DFT results

Al$_2$PAs(11$\bar{2}$0) slab in P3m1, #156, t$_{film}$ = 9.9 Å | HSEsol | ionization energy: 6.06 eV
Ge$_2$SbAsTe$_5$ in P3m1, #156, neutral Te vacancy (V$_\text{Te}$) (next to 3 Sb), 36-atom supercell, referenced to the pure elements | SevenNet-0 (machine-learned potential) (remark: doubtful: it includes the strain energy of another functional's geometry) | defect formation energy: 1.00 eV
Bi$_4$SeTe$_5$ in P2/m, #10, sheet, 2L | PBE+D3(BJ) | ionization energy: 5.03 eV
monoclinic LiYO$_2$(010) slab, t$_{film}$ = 15.2 Å | GGA-PBEsol | mean distance to the nearest neighbour: 1.968 Å | distance between the film's outermost nuclei: 13.41 Å | shortest distance between two atoms: 1.828 Å
ZrTiSi$_2$, (100) film, film thickness ~8 Å, plane indexed on the ordered lattice, V replacing the outermost Ti atoms | GGA-PBE | mean distance to the nearest neighbour: 2.495 Å | height between the outermost atoms: 5.751 Å | distance from a replaced site to the nearest atom of the rest of the film: 2.427 Å
Mo4SSe7 in P3m1, neutral Mo vacancy (site 3 of 4), 36-atom cell, from the pure elements | MACE-MPA-0 (machine-learned potential) (remark: doubtful: it includes the strain energy of another functional's geometry) | defect formation energy: 3.76 eV
B$_2$CSe in R3m, #160 | rev-vdW-DF2 | computed smallest direct gap: 2.882 eV
MoN in P31c | DFT-LDA | density of states within about 0.4 eV of the Fermi level: 0.396 states/eV per atom
W$_3$MoO$_{12}$ in P4, #75, Ta-for-W substitution (Ta$_\text{W}$) (site 1 of 3), site fraction 1/6 | DFT-LDA (remark: doubtful: it includes the strain energy of another functional's geometry) | substitution energy: -0.34 eV
AlCu(10$\bar{1}$0) slab in R$\bar{3}$m, #166, t$_{film}$ = 5.6 Å | GGA-PBEsol | surface energy: 1.24 J/m2
TiPd$_2$Zn(110) slab in P4/mmm, #123, t$_{film}$ = 9.1 Å | GGA-PBE (remark: doubtful: it includes the strain energy of another functional's geometry) | surface energy: 1.33 J/m2
ZrSc$_7$N$_8$ in Fm$\bar{3}$m, #225 | GGA-PBE | density: 4.678 g/cm³ | mean distance to the nearest neighbour: 2.252 Å | lattice constant a: 9.027 Å | mean distance from Sc to its 6 nearest neighbours: 2.258 Å | mean distance from Zr to its 6 nearest neighbours: 2.245 Å
GaAl$_5$AsP$_5$ in Pmm2, #25, neutral P-on-Al antisite (P$_\text{Al}$) (next to 4 P), 24 atoms per supercell | PBE+D3(BJ) (remark: doubtful) | net spin moment of the cell: 0.000 μB
GeSi$_5$ in C2/m, #12, P-for-Si substitution (P$_\text{Si}$) (site 2 of 5), site fraction 1/30 | GGA-PBE (remark: doubtful: it includes the strain energy of another functional's geometry) | substitution energy: 0.15 eV
Cs$_3$La$_2$LuS$_6$ in C2/m, #12 | HSE06 hybrid DFT | computed band gap: 3.21 eV
manganosite (manganese(II) oxide) | DFT-LDA (remark: not the ground state) | volume: 9.8 Å³/atom; vs lab value: volume = 10.97 Å³/atom (diffraction)
potassium phosphide(0001) slab in P6$_3$/mmc, #194, t$_{film}$ = 15.2 Å | GGA-PBE | ionization energy: 2.10 eV
half-Heusler VFeSb(110) slab, t$_{film}$ = 4.0 Å | GGA-PBE (remark: doubtful) | work function: 4.21 eV
YScAl$_2$N$_4$ in I$\bar{4}$m2, #119 | MACE-MPA-0+D3(BJ) (machine-learned potential) | highest zone-centre vibration of the computed cell: 656.6 cm⁻¹
Cu$_3$TaSe$_2$S$_2$ in Cmm2, #35 | GGA-PBE | energy of formation: -0.58 eV/atom
RhPt(101) slab in P4/mmm, #123, t$_{film}$ = 11.3 Å | DFT-LDA | density of states within about 0.2 eV of the Fermi level: 1.905 states/eV per atom
Mg$_2$Zn$_2$S$_3$Se in P3m1, #156, Sb-for-Se substitution (Sb$_\text{Se}$), +1.6% biaxial strain in the (0001) plane (indexed on the ordered cell), 1 in 4 | GGA-PBEsol (remark: doubtful: the moment doesn't fit the electron count, so bands are partly filled on this k-mesh) | computed widest gap near the Fermi level: 0.810 eV | computed gap between filled and empty levels: 0.000 eV
tetragonal SrTiO3 in I4/mcm, (100) surface, 8.2 Å film | GGA-PBEsol (remark: doubtful: the cells may differ in a second way, such as a distortion that only some of them made, so their differences needn't come from the stated change) | ionization energy: 6.21 eV; vs lab value: SrTiO3 (cubic perovskite, Pm-3m): ionisation energy = 7.5 eV ((001) face, photoelectron spectroscopy)
α-Bi2Pd in C2/m, (010) surface, 8.5 Å film | GGA-PBEsol | work function: 4.26 eV